Crystal	Space group	Case	observed	Functional	Remark	Result
SiGe₇	P4̄m2, No. 115	-	-	DFT (LDA)	without LO-TO splitting	ω_max(Γ) 401 cm-1
In₂SeS	P2/m, No. 10	-	-	DFT-PBEsol	doubtful: it relaxed to a cell whose proportions differ from the given one's by over 8%	hole effective mass m_h* harmonically averaged over directions 0.284 m_0; VRH shear modulus G 20.05 GPa; VRH-averaged elastic modulus E 50.05 GPa; Poisson's ratio ν_H in the Hill approximation 0.248; polycrystalline P-wave velocity 3.208 km/s
SnSiGe₂	Pmc2₁, No. 26	-	-	HISS	-	calculated E_g^dir 0.657 eV
TiTe	Pnma	-	TiTe (P63/mmc): volume 20.34 Å³/atom (diffraction)	DFT-HSE06	-	volume per atom 21 Å³/atom
ZnHg4STe4	Imm2	-	-	PET-MAD-S 1.6 (machine-learned potential)	-	heat of formation -0.3 eV per atom
Ca₃CoO₆	C2/m, No. 12	-	-	optB86b-vdW	doubtful: it includes the strain energy of another functional's geometry	heat of formation -2.2 eV per atom
Rb2TeO2F4	I4/m	-2.4% uniaxial strain along [001]	-	r2SCAN+D3(BJ)	-	static dielectric constant 5
CoPdP	P4/nmm	-	-	WC	-	volume per atom 12 Å³/atom
CaSn₂Sb	P4/mmm, No. 123	-4.5% biaxial strain in the (001) plane	-	r2SCAN+D3(BJ)	doubtful	average band velocity magnitude at E_F 8.738 10⁵ m/s; strain energy per atom 25.89 meV per atom
AgAlSiS₄	I4̄, No. 82	-	-	DFT-PBEsol	-	elastic Debye temperature θ_D 320.2 K
MgGeAs₂O₈	C2/m, No. 12	-	-	DFT-r2SCAN	-	average nearest-neighbor distance at the 4-coordinate As site 1.694 Å
Rh₂CuAl₉	P3̄m1, No. 164	-	-	DFT-PBEsol	-	volume per atom 14 Å³/atom
NbIr₅Al₄	P4/mmm, No. 123	-	-	DFT-HSE06	-	calculated energy band gap 0.0 eV
CdZn₃Te₄	P4̄m2, No. 115	+0.8% biaxial strain in the (001) plane	-	PBEsol+U	-	volume per atom 29 Å³/atom
NbWS₄	P2/m, No. 10	-	-	RPA@r2SCAN	doubtful: the cell and its end members may not have kept one structure	ΔE_mix vs. R3̄m NbS₂ and R3̄m WS₂ 7.515 meV per atom
Ti₂CoSi	F4̄3m, No. 216	-	-	DFT (LDA)	-	B_0 178 GPa